Calculated properties

compound & space group & case & method & remark & result & expt. \\
\hline
K2ScSbTe3S & Pm & +2.4% uniaxial strain along [001], other dimensions held & r²SCAN & without LO-TO splitting & top zone-centre optical mode 248 cm-1 & - \\
RhPb2 & I4/mcm & - & PBEsol & - & density of states within about 0.2 eV of the Fermi energy 0.520 states/eV per atom & - \\
monoclinic Sr$_2$CaPbTe$_4$ & P2/m & +1.5% uniaxial strain along [001] & r²SCAN & - & E$_{strain}$ 1.216 meV per atom; applied uniaxial stress (σ > 0 for tension) 0.730 GPa & - \\
tetragonal PtV$_2$Si$_2$ & P4/mbm & on the lattice of PtNi2Si2 & r2SCAN+rVV10 & - & density of states within about 0.2 eV of the Fermi energy 0.652 states/eV per atom & - \\
orthorhombic Ba$_2$Sb$_2$O$_7$ & Imma & on the lattice of Sr2Sb2O7 & DD-RSH-CAM & - & theoretical direct band gap 5.413 eV & - \\
TiWPtAl3 & Amm2 & - & r²SCAN & - & ΔH$_f$ -0.5 eV per atom & - \\
monoclinic Ta$_2$ZrCN$_2$ & Pm & - & r²SCAN & - & theoretical E$_g$ 0.0 eV & - \\
tetragonal Ag$_2$CuSbTe$_4$ & I$\bar{4}$2m & +1% uniaxial strain along [100] & r2SCAN+rVV10 & - & density of states within about 0.2 eV of the Fermi energy 0.345 states/eV per atom; E$_{strain}$ 0.221 meV per atom; applied uniaxial stress (σ > 0 for tension) 0.230 GPa & - \\
cristobalite-type PNO & I2$_1$2$_1$2$_1$ & +2% biaxial strain in the (010) plane & r²SCAN & - & average volume per atom 13 Å³ per atom & - \\
L12 Ni$_3$In & - & +2% uniaxial strain along [110], other dimensions held & MACE-MPA-0 (machine-learned potential) & - & lowest Γ-point phonon frequency excluding acoustic modes (imaginary reported as negative) 105.8 cm-1 & - \\
trigonal TiMo$_3$Se$_2$Te$_6$ & P3m1 & -2% uniaxial strain along [1-100] & mBEEF & - & density of states within about 0.4 eV of the Fermi energy 0.267 states/eV per atom & - \\
AgZnAsS4 & I-4 & - & MACE-MPA-0 (machine-learned potential) & - & ΔH$_f$ -0.2 eV per atom & - \\
rock-salt AlN & - & - & B1WC & - & theoretical E$_g$ 6.1 eV & AlN (phase not stated): band gap 6.2 eV (298 K, second group's measurement, ±0.1 eV, optical absorption) \\
monoclinic MgCd$_3$Se$_4$ & Cm & - & r²SCAN & - & crystallographic density D$_x$ 4.981 g cm⁻³; mean nearest-neighbour distance 2.617 Å; a 15.90 Å; b 4.314 Å; lattice constant c 7.457 Å; cell angle beta (conventional cell) 118.0 ° & - \\
hexagonal WSi2 & P6222 & +1% uniaxial strain along [1-100], other dimensions held & PBEsol & without LO-TO splitting & top zone-centre optical mode 416 cm-1 & WSi2 (I4/mmm): highest zone-centre phonon 450 cm⁻¹ (film, Raman scattering) \\
triclinic Mo$_8$CrW & P$\bar{1}$ & - & HSE06 & - & density of states within about 0.4 eV of the Fermi energy 0.480 states/eV per atom; highest phonon frequency at q = 0 for the cell used in the calculation 283.7 cm-1 & - \\
hexagonal FeNiP & P$\bar{6}$2m & +3.6% shear strain between [11-20] and [0001] & r2SCAN+rVV10 & - & net magnetic moment μ 0.7 μB per atom & - \\
cubic LiPd$_2$Sn & Fm$\bar{3}$m & - & WC & - & density of states within about 0.2 eV of the Fermi energy 0.403 states/eV per atom; avg. Fermi velocity v$_F$ 8.595 10⁵ m/s & - \\
Mg2HgZnSe4 & I-42m & - & LDA & without LO-TO splitting & top zone-centre optical mode 299 cm-1 & - \\
tetragonal Ti$_2$SnAsTe$_2$ & P$\bar{4}$m2 & - & SCAN+rVV10 & - & ΔH$_f$ -0.6 eV per atom & - \\
Ge4S7Te & Pm & - & r2SCAN+D3(BJ) & - & average volume per atom 21 Å³ per atom & - \\
tetragonal K$_2$Ba$_2$AsP & P$\bar{4}$m2 & - & PET-OMat-S (machine-learned potential) & - & average volume per atom 39 Å³ per atom & - \\
trigonal SrScAu$_2$Ga$_2$ & P$\bar{3}$m1 & on the lattice of SrYAu2Ga2 & PBEsol & without LO-TO splitting & top zone-centre optical mode 201 cm-1 & - \\
trigonal AlB$_7$N$_8$ & P3m1 & +0.5% biaxial strain in the (0001) plane & mBJ & - & theoretical E$_g$ 4.9 eV & - \\